Computed values

Sn (space group Imma) / GFN1-xTB (tight binding) (remark: doubtful) / atomic volume: 22.4 Å3/atom [lab value: Sn (I41/amd): volume 27.06 Å³/atom (298 K, diffraction)]